YAlTe3 [Ama2] by r2SCAN+rVV10 → cell volume per atom 36 Å^3/atom
Fe5Co24 [I-43m] by r2SCAN → cell volume per atom 11 Å^3/atom
Li2AgP [P63/mmc] by r2SCAN → cell volume per atom 16 Å^3/atom
half-Heusler LiGaSi by r2SCAN → cell volume per atom 16 Å^3/atom [expt.: volume 18.83 Å³/atom (diffraction)]
CuFe2GaTe4 [I-42m] by HSE06 → cell volume per atom 29 Å^3/atom
CaSi7P10 [P1] by r2SCAN → cell volume per atom 20 Å^3/atom
NiPdSi [P4/nmm] by r2SCAN → cell volume per atom 13 Å^3/atom
LaNiAl6 [P4/mmm] by r2SCAN → cell volume per atom 19 Å^3/atom
Sc2Fe [P-1] by r2SCAN → cell volume per atom 20 Å^3/atom
Ga2AlAsS3 [Cm] by r2SCAN+rVV10 → cell volume per atom 22 Å^3/atom
KCuZrSe3 [Cmcm] by HSE06 → cell volume per atom 25 Å^3/atom
Ti3VMo [R3m] by r2SCAN → cell volume per atom 16 Å^3/atom
Cr3Si-type V3As by r2SCAN → cell volume per atom 13 Å^3/atom
V9O22 [P-1] by r2SCAN+U → cell volume per atom 12 Å^3/atom
Ruddlesden–Popper Ba3Sn2O7 by r2SCAN → cell volume per atom 15 Å^3/atom
beta-Si3N4 [P63/m] by HSE06 → cell volume per atom 10 Å^3/atom [expt.: volume 10.39 Å³/atom (150 K, diffraction)]
LaNiSi [I41md] by r2SCAN → cell volume per atom 20 Å^3/atom
Mo2NiB2 [Immm] by r2SCAN → cell volume per atom 10 Å^3/atom [expt.: volume 10.23 Å³/atom (diffraction)]
C [Fd-3m] by r2SCAN → cell volume per atom 6 Å^3/atom [expt.: volume 5.67 Å³/atom (323 K, diffraction)]
KAg3F6 [Cmmm] by r2SCAN → cell volume per atom 17 Å^3/atom
Ce3Ta2N6 [I4/mmm] by r2SCAN → cell volume per atom 15 Å^3/atom
Mg2AlCr3S8 [R-3m] by r2SCAN → cell volume per atom 19 Å^3/atom
Mg2V4O9 [C2/c] by r2SCAN+U → cell volume per atom 10 Å^3/atom
1T-CrTe2 [P-3m1] by r2SCAN+rVV10 → cell volume per atom 26 Å^3/atom
Bi2TeS2 [R-3m] by r2SCAN+rVV10 → cell volume per atom 29 Å^3/atom
TlGe3SbTe5 [Cm] by r2SCAN+rVV10 → cell volume per atom 30 Å^3/atom
C12N2Br2F8 [P21/c] by r2SCAN+D4 → cell volume per atom 13 Å^3/atom [expt.: volume 13.56 Å³/atom (100 K, diffraction)]
ScAuGe [P63mc] by r2SCAN → cell volume per atom 19 Å^3/atom [expt.: volume 18.34 Å³/atom (diffraction)]
ThMoTe2O9 [C2/c] by r2SCAN → cell volume per atom 15 Å^3/atom [expt.: volume 14.87 Å³/atom (293 K, diffraction)]
rhombohedral Al4C3 [R-3m] by r2SCANh → cell volume per atom 11 Å^3/atom [expt.: volume 11.42 Å³/atom (diffraction)]
Cr2C [Pbcn], no spin by r2SCAN → cell volume per atom 10 Å^3/atom
Ba2CaMoO6 [Fm-3m] by r2SCAN → cell volume per atom 15 Å^3/atom [expt.: volume 14.71 Å³/atom (diffraction)]